{"formula": "In2Cd2Mg4Te", "sg": "P-3m1", "xc": "DFT (r2SCAN)", "average volume per atom [A^3/atom]": 24.2}
{"formula": "Nb2Se", "sg": "P4/nmm", "xc": "r2SCAN+D4", "average volume per atom [A^3/atom]": 19.2, "observed": "Nb2Se (C2/m): volume = 18.51 Å³/atom (diffraction)"}
{"formula": "TlCdLa", "sg": "P6_3mc", "xc": "DFT (r2SCAN)", "average volume per atom [A^3/atom]": 28.4}
{"formula": "AlLaSi2", "sg": "P-3m1", "xc": "r2SCAN+rVV10", "average volume per atom [A^3/atom]": 21.6, "observed": "volume = 21.80 Å³/atom (diffraction)"}
{"formula": "CdBaPF", "sg": "P4/nmm", "xc": "hybrid DFT (HSE06)", "average volume per atom [A^3/atom]": 22.6}
{"formula": "Pt3Sr6Na20", "sg": "P-3", "xc": "DFT (PBEsol)", "average volume per atom [A^3/atom]": 36.9}
{"formula": "LiFe2Ir2P12", "sg": "C2/m", "xc": "DFT (r2SCAN)", "average volume per atom [A^3/atom]": 14.5}
{"formula": "CoLiP", "sg": "P4/nmm", "xc": "DFT (PBE)", "average volume per atom [A^3/atom]": 13.1}